Compound; Symmetry; System; Method; Remark; Result; measured
Ca2NbN3; C2/c; -; r²SCAN; -; "lattice constant a 5.915 Å; lattice constant b 10.64 Å; c 12.03 Å; density ρ 3.781 g cm⁻³; average nearest-neighbor distance 2.074 Å; cell angle beta (conventional cell) 94.11 deg"; -
WSCl4; P-1; -; r2SCAN+D3(BJ); -; "lattice constant a 6.044 Å; lattice constant b 6.895 Å; c 8.174 Å; density ρ 3.857 g cm⁻³; average nearest-neighbor distance 2.228 Å"; a = 6.092 Å (single crystal, single-crystal X-ray diffraction, on the paper's own axes), density = 3.76 g/cm³ (single crystal, X-ray density, X-ray diffraction)
C₆H₁₂AgN₂O₈; P-1; -1.2% biaxial strain parallel to (001); r2SCAN+D3(BJ); -; "lattice constant a 4.607 Å; lattice constant b 6.349 Å; c 9.229 Å; density ρ 2.224 g cm⁻³; average nearest-neighbor distance 1.157 Å; shortest center-to-vertex distance in the N coordination polyhedron 1.286 Å"; -
Li₂MoTe₄; I-42m; under 1 GPa pressure; r2SCAN+rVV10; -; "lattice constant a 6.347 Å; c 10.66 Å; density ρ 4.798 g cm⁻³; average nearest-neighbor distance 2.589 Å; shortest center-to-vertex distance in the Mo coordination polyhedron 2.536 Å; longest Mo bond length in the first coordination shell 2.536 Å"; -
Hg4Zn2SeTe5; Cm; -; r²SCAN; -; "lattice constant a 14.95 Å; lattice constant b 4.481 Å; c 12.71 Å; density ρ 7.124 g cm⁻³; average nearest-neighbor distance 2.691 Å; cell angle beta (conventional cell) 115.3 deg"; -
SrCu3V4O12; C2/m; -; PBE+U; -; "lattice constant a 10.51 Å; lattice constant b 7.415 Å; c 7.452 Å; cell angle beta (conventional cell) 134.7 deg"; -
NaS₈; Cm; under 1.5 GPa pressure; r²SCAN; -; "lattice constant a 9.254 Å; lattice constant b 8.733 Å; c 6.698 Å; density ρ 2.236 g cm⁻³; average nearest-neighbor distance 1.993 Å; average Na-site bond length (7 nearest neighbors) 2.863 Å"; -
ZnPbTi₄N₂; P-6m2; -0.8% biaxial strain parallel to (0001); r²SCAN; -; "lattice constant a 3.074 Å; c 13.59 Å; density ρ 7.344 g cm⁻³; average nearest-neighbor distance 2.290 Å; shortest center-to-vertex distance in the Ti coordination polyhedron 2.079 Å; longest Ti bond length in the first coordination shell 2.103 Å"; -
C₁₄H₁₄N₄O₆; P-1; -; r2SCAN+D3(BJ); -; "lattice constant a 3.638 Å; lattice constant b 7.403 Å; c 12.35 Å; density ρ 1.685 g cm⁻³; average nearest-neighbor distance 1.135 Å"; a = 3.671, b = 7.603, c = 12.478 Å (single crystal, 100 K, single-crystal X-ray diffraction, on the paper's own axes)
β-acetonitrile (C₂H₃N); -; -; HSE06+D3; doubtful: two programs disagree under rVV10; lattice constant a 6.003 Å; a = 6.187, b = 5.282, c = 7.887 Å (206 K, diffraction, on the paper's own axes)
Nb7Ni; R-3m; +0.5% uniaxial strain along [11-20]; r²SCAN; -; "lattice constant a 9.247 Å; c 11.07 Å; density ρ 8.587 g cm⁻³; average nearest-neighbor distance 2.744 Å; shortest center-to-vertex distance in the Nb coordination polyhedron 2.676 Å; longest Nb bond length in the first coordination shell 3.277 Å"; -
Pb4CdS3Se2; I4/mmm; +1.2% uniaxial strain along [001]; HSE06; -; "lattice constant a 4.261 Å; c 29.99 Å; density ρ 7.289 g cm⁻³; average nearest-neighbor distance 2.753 Å; shortest center-to-vertex distance in the Se coordination polyhedron 2.690 Å; longest Se bond length in the first coordination shell 3.403 Å"; -
ScZrFeGe₂; C2/m; -; r²SCAN; -; "lattice constant a 10.02 Å; lattice constant b 3.971 Å; c 9.649 Å; density ρ 6.661 g cm⁻³; average nearest-neighbor distance 2.492 Å; cell angle beta (conventional cell) 118.8 deg"; -
C₁₄H₁₂O₈S₄; P-1; under 1.5 GPa pressure; r2SCAN+D3(BJ); -; "lattice constant a 6.728 Å; lattice constant b 7.338 Å; c 8.219 Å; density ρ 1.902 g cm⁻³; average nearest-neighbor distance 1.248 Å; shortest center-to-vertex distance in the S coordination polyhedron 1.731 Å"; C14H12O8S4 (P-1): a = 6.867, b = 7.878, c = 8.434 Å (single crystal, 100 K, single-crystal X-ray diffraction, on the paper's own axes)
InB₃N₄; Amm2; +1.5% biaxial strain parallel to (010); HSE06; -; "lattice constant a 2.680 Å; lattice constant b 6.972 Å; c 8.441 Å; density ρ 4.281 g cm⁻³; average nearest-neighbor distance 1.539 Å; shortest center-to-vertex distance in the N coordination polyhedron 1.340 Å"; -
Ir7Pt; Fmm2; -; r²SCAN; -; "lattice constant a 5.470 Å; lattice constant b 8.943 Å; c 9.475 Å; density ρ 22.08 g cm⁻³; average nearest-neighbor distance 2.715 Å; shortest center-to-vertex distance in the Pt coordination polyhedron 2.732 Å"; -